First-principles data

Compound  Symmetry  System  Method  Calculated electronic band gap [eV]  experiment
orthorhombic boron nitride  Fmm2  2D sheet, 2 ML  HSE06  5.46  BN (hexagonal, trilayer, P63/mmc): band gap 6.2 eV (few layers, doped, 3 layers, 4.7 K, scanning tunnelling spectroscopy)
Sr2NF  R-3m  -  HSE06  2.50  -
Au  -  (111) film, about 12 Å thick  AM05  0.00  -
zinc-blende Si₀.₅Ge₀.₅  F4̄3m  (110) surface, 9.9 Å slab, dangling bonds saturated with H  HSE06  1.82  Si0.5Ge0.5 (alloy, amorphous): optical gap 1.43 eV (film, hydrogenated a-Si,Ge:H, about 50 at.% Ge, magnetron sputtered, Tauc plot)
silicon(IV) oxide  -  film, in (0001) orientation,, slab thickness of about 9 Å  PBE0@PBE  6.27  -
SiSeS  -  2D sheet  HSE06  4.04  -
hexagonal TiSiC₂  P6₃mc  -  PBEsol  1.12  -
In₆Te₃Se₂S  -  2D sheet  WC  1.30  -
orthorhombic zinc germanium dinitride  -  (100) surface, 13.8 Å thick layer  PBE+D3(BJ)  1.01  bulk ZnGeN2 (Pna21): band gap 3.3 eV (approximate value)
hexagonal trititanium aluminide  P6₃/mmc  (0001) surface, 11.5 Å thick layer  PBEsol  0.00  bulk Ti3Al (P63/mmc): band gap 0 eV (metallic, no gap)
O3-sodium cobalt oxide  R3̄m  -  HSE06  4.13  -
Sn2SiGeO8  Pmmm  -  PBEsol  1.04  -